First-principles data

formula  space group  case  theory  result  measured
BaFe2PAs  Fmm2  -  DFT (r2SCAN)  density of states within about 0.4 eV of the Fermi level 0.642 states/eV per atom; highest zone-centre vibration of the computed cell 415.0 cm⁻¹  -
Ga3P2As  P3m1  -3% biaxial strain in the (0001) plane  hybrid DFT (HSE06)  calculated smallest direct gap 2.305 eV  -
zinc-blende BeSe  F-43m  -0.8% biaxial strain in the (110) plane  DD-RSH-CAM  calculated smallest direct gap 5.859 eV  unstrained BeSe (zincblende, F-43m): smallest direct gap 5.5 eV (direct gap at zone centre)
Y2Ni2Sn  Immm  -  PBEsol+SOC  density of states within about 0.2 eV of the Fermi level 0.732 states/eV per atom  -
AgCu$_{2}$SbTe$_{4}$  I$\bar{4}$2m  -0.75% equibiaxial strain in (110)  PBEsol+D3  density of states within about 0.2 eV of the Fermi level 0.270 states/eV per atom  -
YTaO$_{4}$ (yttrium tantalum oxide)  P4/nbm  -  MACE-MPA-0+D3(BJ) (machine-learned potential)  energy of formation -3.46 eV per atom  YTaO4 (M' monoclinic, P2/c): formation enthalpy -2067 kJ/mol (powder, 298 K, oxide melt solution calorimetry with literature oxide enthalpies)
AlBiSe$_{2}$ (aluminum bismuth selenide)  C2/c  -  hybrid DFT (HSE06)  calculated band gap 0.00 eV  -
Ti$_{2}$ZnGe$_{3}$ (titanium zinc germanide)  Amm2  -2% equibiaxial strain in (100)  r²SCAN+SOC  volume 15.3 Å³ per atom  -
CdIn2SiO6  R-3  -  DFT (PBEsol)  hole mass (harmonic mean over directions) 1.593 m_e; shear modulus (Hill average) 70.81 GPa; Young's modulus (Hill average) 184.8 GPa; elastic constant C11 309.9 GPa; elastic constant C12 144.2 GPa  -
ordered Mg$_{0.8}$Zn$_{0.2}$O  I4/m  +1% equibiaxial strain in (100)  PET-MAD-S 1.6 (machine-learned potential)  mean lattice thermal conductivity at 300 K 13.50 W/(m K); lattice thermal conductivity across the c axis at 300 K 12.89 W/(m K); lattice thermal conductivity along the c axis at 300 K 14.70 W/(m K); mean lattice thermal conductivity at 300 K with a single isotope of each element 13.84 W/(m K)  -
GeSi$_{13}$  R3m  -  r²SCAN+rVV10  hole mass (harmonic mean over directions) 0.217 m_e  -
D019 WCo$_{3}$  P6$_{3}$/mmc  +3% equibiaxial strain in (10$\bar{1}$0)  DFT (PBEsol)  volume 11.6 Å³ per atom  unstrained WCo3 (P63/mmc): volume 11.69 Å³/atom (diffraction)